When AlInNi<sub>2</sub>Pd<sub>2</sub>Ti<sub>2</sub> (P-4m2, #115) is calculated with HSEsol, the electronic density of states near the Fermi level (within about 0.4 eV) is 0.541 states/eV per atom.
When the (11-20) face of Ta<sub>3</sub>VN<sub>4</sub> (tantalum vanadium nitride) (P-6m2, #187) (5.8 Å film) is calculated with DFT-r2SCAN, the surface energy γ is 3.12 J/m^2.
When a neutral Lu vacancy in Cu<sub>2</sub>ScLuO<sub>2</sub>Se<sub>2</sub> (P4mm, #99) (32-atom cell, from the pure elements) is calculated with DFT-PBEsol (remark: doubtful), the E<sub>f</sub> is 6.92 eV.
When a Mo dopant on a Mn site (next to 4 Co and 4 Mn) in inverse Heusler GaCoMn<sub>2</sub> (F-43m, #216) (1 in 16) is calculated with DFT-PBEsol (remark: doubtful), the substitution energy E<sub>sub</sub> is 0.38 eV.
When the intermetallic CoPt<sub>2</sub>Ni<sub>4</sub> (100) surface (C2/m, #12) (8.4 Å film) is calculated with DFT-HSE06 (remark: doubtful: it includes the strain energy of another functional's geometry), the surface energy γ is 1.75 J/m^2.
In the lab, Si0.5Ge0.5 (alloy, amorphous) shows an optical gap of 1.45 eV (film, hydrogenated a-Si,Ge:H, about 50 at.% Ge, glow discharge, Tauc plot). We ran DFT-HSE06 on zinc-blende SiGe (F-43m) and found that its theoretical largest energy gap near the Fermi level is 1.118 eV and its theoretical E<sub>gap</sub> (HOMO-LUMO) is 1.118 eV.
We ran HSE12s on intermetallic Ca<sub>2</sub>Au<sub>4</sub>InAl<sub>3</sub> (P-4m2, #115) and found that its electronic density of states near the Fermi level (within about 0.4 eV) is 0.346 states/eV per atom.
When the intermetallic Fe<sub>3</sub>Pt<sub>2</sub> (101) surface (I4/mmm, #139) (7.9 Å film) is calculated with WC, the work function Φ is 4.53 eV.
We ran DFT-HSE06 on the (010) face of MnZnF<sub>4</sub> (manganese zinc fluoride) (P2<sub>1</sub>/c, #14) (7.2 Å film) (remark: not the ground state) and found that its electron affinity (EA) is 3.76 eV.
We ran rev-vdW-DF2 on a Ga dopant on a Pt site in fluorite-type Sn<sub>2</sub>Pt (1 in 8) (remark: doubtful: it includes the strain energy of another functional's geometry) and found that its substitution energy E<sub>sub</sub> is 1.53 eV.
When neutral Ta on the Ga site in intermetallic Hf<sub>3</sub>Ta<sub>2</sub>Ga<sub>3</sub> (P-31m, #162) (48-atom cell) is calculated with HISS, the electronic density of states near the Fermi level (within about 0.4 eV) is 0.356 states/eV per atom.
We ran BEEF-vdW on the intermetallic Ta<sub>2</sub>NbGa<sub>2</sub> (100) surface (P4/mbm, #127) (3.4 Å film) and found that its work function Φ is 4.59 eV.
We ran DFT-r2SCAN on neutral O in an interstitial position in intermetallic Co<sub>3</sub>Ga<sub>2</sub>Al (P4/mmm, #123) (24-atom cell) and found that its electronic density of states near the Fermi level (within about 0.4 eV) is 0.530 states/eV per atom.
We ran BEEF-vdW on W<sub>2</sub>Ta<sub>2</sub>S<sub>7</sub>Te (P3m1, #156) and found that its electronic density of states near the Fermi level (within about 0.4 eV) is 0.364 states/eV per atom.
When the intermetallic In<sub>4</sub>Sn<sub>5</sub> (010) surface (C2/m, #12) (9.6 Å film) is calculated with DFT-r2SCAN, the average nearest-neighbour interatomic distance is 3.134 Å, the slab thickness between the outermost nuclei is 7.469 Å and the min. internuclear distance is 3.073 Å.
We ran r2SCAN+D3(BJ) on RuCaSrBaO<sub>6</sub> (F-43m, #216) (remark: not the ground state) and found that its net magnetic moment μ is 0.20 μ_B/atom.
We ran DFT-PBEsol on the (100) surface of Ti3PdAl2 (Cmmm) (7.6 Å film) and found that its surface energy γ is 2.00 J/m^2.
We ran AM05 on the Zn<sub>2</sub>MgSSe<sub>2</sub> (11-20) surface (P3m1, #156) (8.0 Å film) and found that its VBM depth below vacuum is 5.75 eV.
We ran MVS on In substituting for Mg in Mg2VO4 (Fd-3m) (1 in 8) and found that its electronic density of states near the Fermi level (within about 0.4 eV) is 0.361 states/eV per atom, its DOS spin polarization near E<sub>F</sub> is 100 %, its net spin magnetisation per cell is 4.999 μ_B and its maximum local spin moment is 1.254 μ_B.
We ran BEEF-vdW on a neutral Ni vacancy (V_Ni) in orthorhombic Y2IrNiAl (Imm2) (30-atom cell) and found that its electronic density of states near the Fermi level (within about 0.4 eV) is 0.767 states/eV per atom.
When the (0001) facet of trigonal Pt2AuTe3 (P-3m1) (5.1 Å film) is calculated with DFT-HSE06, the electron affinity (EA) is 4.97 eV.
When intermetallic ScCu<sub>5</sub> (F-43m, #216) is calculated with optPBE-vdW, the electronic density of states near the Fermi level (within about 0.4 eV) is 0.525 states/eV per atom.
When Ta4N5 (I4/m) is measured, a = 6.835, c = 4.272 Å. When Ta4N5 (I4/m) is calculated with DFT-r2SCAN, the cell length a is 6.872 Å, the lattice parameter c is 4.274 Å, the volumetric mass density is 13.06 g/cc, the average nearest-neighbour interatomic distance is 2.107 Å and the average distance from Ta to its 6 nearest neighbors is 2.160 Å.
When intermetallic Mg<sub>2</sub>FeGa<sub>3</sub> (P6<sub>3</sub>/mmc, #194) is calculated with PBEsol+DMFT, the highest long-lived on-site d-electron moment in the paramagnetic (PM) phase is 0.930 μ_B and the instantaneous d-shell moment (maximum over sites) is 1.941 μ_B.